Calculated properties

| crystal | symmetry | case | experiment | method | remark | calculated band gap [eV] |
|---|---|---|---|---|---|---|
| Mn2V2O7 | C2/m | (110) surface, 15.0 Å film | bulk Mn2V2O7 (beta, monoclinic thortveitite-like, C2/m): band gap 1.75 eV (powder, UV-vis diffuse reflectance) | PBEsol | doubtful: the gap is so narrow that the bands may be crossed or inverted | 0.1 |
| Pt₂SSe₂Te | P3m1 | - | - | MS2 | - | 0.0 |
| TiPtSi(001) surface | Pnma | film thickness 14.7 Å | - | LDA | - | 0.0 |
| GeSiCSn(112̄0) surface | P3m1 | film thickness 5.6 Å | - | AM05 | - | 0.0 |
| HfZrTi₂VN₅ | Imm2 | - | - | r2SCAN | - | 0.0 |
| ruthenium monophosphide (RuP) | - | film, in (100) orientation,, ~8 Å thick, outermost P replaced by Sb | - | PBE | - | 0.0 |
| SnGe₃Te₄ | Cm | - | - | HSE06 | - | 0.5 |
| SnGeS₂Se₂ | Pm | isolated sheet, 1 ML | - | PBE0@PBE | - | 1.7 |